C18H4F10N2O (P1): theory against experiment

Volume. Calculations give 11 Å³/atom with r2SCAN+rVV10. Experiment gives 12.02 Å³/atom (293 K, diffraction).